Formula & Space group & Case & Theory & Remark & Work function [eV] & experiment \\
\hline
1T-chromium ditelluride & - & freestanding sheet, 4 layers & rev-vdW-DF2 & - & 5.30 & - \\
NiAs-type SnCu & P63/mmc & (10-10) surface, 7.1 Å film & PBE+D3(BJ) & - & 4.17 & - \\
cubic chromium & Im-3m & (110) surface plane, 10.0 Å film & optB88-vdW & doubtful & 5.02 & Cr (Im-3m): work function = 4.5 eV \\
orthorhombic CoNi2Al3 & Cmmm & (010) surface plane, 12.3 Å film & PBE & - & 4.84 & - \\
GeSSe & - & neutral Se-site vacancy (VSe) in a sheet, 36-atom cell & PBE & doubtful & 5.00 & - \\
FeB-type YNi & - & (001) surface plane, 5.4 Å film & PBE & - & 2.98 & - \\
Ta2Se3S & - & freestanding sheet & PBEsol & - & 5.55 & - \\
trigonal Te & P3121 & (0001) surface, 10.0 Å film & WC & - & 4.36 & Te (P3121): work function = 5 eV (photoelectric) \\
orthorhombic WIrO4 & Cmmm & (100) surface plane, 13.1 Å film & PBEsol & - & 5.65 & - \\
B2 ScCd & Pm-3m & (110) surface, 12.3 Å film & PBEsol & - & 3.94 & - \\
monoclinic Ti4CN3 & C2/m & (010) surface plane, 6.0 Å film & PBEsol & - & 3.63 & - \\
Sc2Al & P63/mmc & (10-10) surface, 16.8 Å film & r2SCAN & - & 3.70 & - \\
Co3Pd2 & - & (001) surface slab, about 8 Å thick ({210} on the underlying cubic axes), with Cu for the outermost Pd & WC & - & 4.51 & - \\
tetragonal HfTaB2 & P4/mmm & (110) surface plane, 7.0 Å film & LDA & - & 5.06 & - \\
InGaSSe & - & Cd incorporated on the In sublattice (CdIn) in a sheet, 1 in 9 & PBE & doubtful & 6.04 & - \\
trigonal Cd3S2Te & P-3m1 & (11-20) surface plane, 6.0 Å film & r2SCAN & - & 5.01 & - \\
tistarite (titanium(III) oxide) & - & (10-11) surface plane, 6.3 Å film & PBEsol & - & 3.84 & Ti2O3 (R-3c): work function = 3.9 eV (single crystal, (10-12) face, UHV cleaved) \\
CdI2-type iron(II) bromide & P-3m1 & freestanding sheet, 4 layers & r2SCAN+rVV10 & - & 5.26 & - \\
tetragonal In2AsBi & P4mm & freestanding sheet, 1 layer & PBEsol+D3 & doubtful & 4.16 & - \\
trigonal FeMo2 & P-3m1 & (11-20) surface plane, 6.5 Å film & PBEsol & - & 4.81 & - \\
trigonal Ti2CrN3 & P-3m1 & (10-10) surface plane, 10.3 Å film & PBEsol & - & 3.68 & - \\
Cu3Au-type AuAg3 & - & (111) surface plane, 7.2 Å film & WC & - & 4.81 & - \\
tetragonal KFe2As2 & I4/mmm & (101) surface plane, 7.1 Å film & revPBE & - & 3.76 & - \\
tetragonal TaSiAs & P4/nmm & (100) surface plane, 7.0 Å film & rVV10 & - & 4.68 & - \\
molybdenum disilicide & - & (001) surface slab, about 8 Å thick, with Al for the outermost Si & PBEsol & - & 3.39 & - \\
CaCo2As2 & - & (101) surface slab, about 7 Å thick (on the ordered crystal's own axes), with Sb for the outermost As & PBEsol & - & 4.44 & - \\
SrCu2Sb2 & P4/nmm & (100) surface, 6.8 Å film & PBEsol & - & 4.13 & - \\
GeNiSi & F-43m & (110) surface, 9.9 Å film & PBE & - & 4.69 & - \\
Co3Ag & I4/mmm & (100) surface, 5.5 Å film & r2SCAN & - & 4.43 & - \\
Pt2GeSi & - & (100) surface slab, about 7 Å thick (on the ordered crystal's own axes), with Pb for the outermost Ge & PBE & - & 4.35 & - \\
rhombohedral TiPS3 & R-3 & freestanding sheet, 3 layers & PBE+D3(BJ) & - & 4.23 & - \\
trigonal CoNiAs2 & P-3m1 & (11-20) surface plane, 7.2 Å film & PBEsol & - & 4.87 & - \\